DFT results

At the PBE+U level, GaCoKF$_{6}$ (Imma) shows a net magnetic moment of 0.00 μB per atom.
According to WC, PtRuMn$_{6}$C$_{2}$ (P4/mmm) (with the lattice vectors of Mn$_{6}$RuPtN$_{2}$) (remark: doubtful) has a net magnetic moment of 0.80 μB per atom.
According to PBE+U, VAgRbF$_{6}$ (Imma) has a net magnetic moment of 0.11 μB per atom.
According to GGA-PBE, Cu$_{2}$SiO$_{4}$ (I4$_{1}$/amd) has a net magnetic moment of 0.28 μB per atom.
According to GGA-PBEsol, VTaO$_{4}$ (Pmn2$_{1}$) has a net magnetic moment of 0.32 μB per atom.
According to GGA-PBEsol, HgCr2S4 (Fd-3m) (+1% uniaxial strain along [001]) has a net magnetic moment of 0.85 μB per atom. In the lab, unstrained HgCr2S4 (spinel, Fd-3m) shows a saturation moment per atom of 0.757 μB (4 K).
According to BLYP, PtFe$_{4}$ (R-3m) (with the lattice vectors of Fe$_{4}$Co) has a net magnetic moment of 2.14 μB per atom.
According to r²SCAN, Ni (nickel) has a net magnetic moment of 0.74 μB per atom. Measurements on Ni (Fm-3m) find a saturation moment per atom of 0.6 μB (fcc).
At the GGA-PBEsol level, FeMgGe (P-62m) shows a net magnetic moment of 0.61 μB per atom.
According to PBE+U, LiPtVO4 (Imma) has a net magnetic moment of 0.00 μB per atom.
At the GGA-PBE level, CoAl (R-3m) (spins ferromagnetic) shows a net magnetic moment of 0.34 μB per atom.
At the GGA-PBEsol level, NiMnInAl (P4/mmm) shows a net magnetic moment of 0.58 μB per atom.
According to r²SCAN, L10 iron platinum (P4/mmm) has a net magnetic moment of 1.73 μB per atom. Measurements on it find a net moment of 1.7 μB/atom.
According to r²SCAN, ZnCu$_{3}$NiCo$_{3}$ (P-6m2) (at p = 6 GPa) has a net magnetic moment of 0.69 μB per atom.
At the GGA-PBEsol level, NiMnF$_{4}$ (Cmmm) (uniaxial ε_[100] = -2.4%, ε$_{⊥}$ = 0) shows a net magnetic moment of 0.50 μB per atom.
According to GGA-PBE, NaFeO2 (C2/m) (+1% biaxial strain in the (100) plane, other dimensions held) has a net magnetic moment of 0.00 μB per atom. As measured, unstrained NaFeO2 (R-3m) has a saturation moment per atom of 1.25 μB (in a saturating field, pulsed-field magnetization to 25 T).
At the r²SCAN level, tetragonal molybdenum dioxide (+3.6% strain applied along the [001] axis) shows a net magnetic moment of 0.67 μB per atom.
According to PBEsol+U, C-type gadolinia has a net magnetic moment of 2.80 μB per atom.
According to RPBE, a sheet of CrSiTe$_{3}$ (chromium silicon telluride) has a net magnetic moment of 0.60 μB per atom.
According to GGA-PBEsol, Fe$_{2}$AsO$_{5}$ (I4$_{1}$/amd) (with the lattice vectors of Fe$_{2}$PO$_{5}$) has a net magnetic moment of 0.00 μB per atom.
At the LDA level, FeAl (iron monoaluminide) (Pm-3m) (-1% strain applied along the [001] axis) shows a net magnetic moment of 0.33 μB per atom.
At the PBE+D3(BJ) level, VTiCl$_{6}$ (P-31m) (uniaxial ε_[0001] = +1.6%, ε$_{⊥}$ = 0) shows a net magnetic moment of 0.26 μB per atom.
According to GGA-PBE, Ni$_{5}$Sc (P6/mmm) (uniaxial ε_[0001] = -2.4%, ε$_{⊥}$ = 0) has a net magnetic moment of 0.25 μB per atom.
At the GGA-PBE level, RuNbBa$_{2}$O$_{6}$ (Fm-3m) shows a net magnetic moment of 0.10 μB per atom.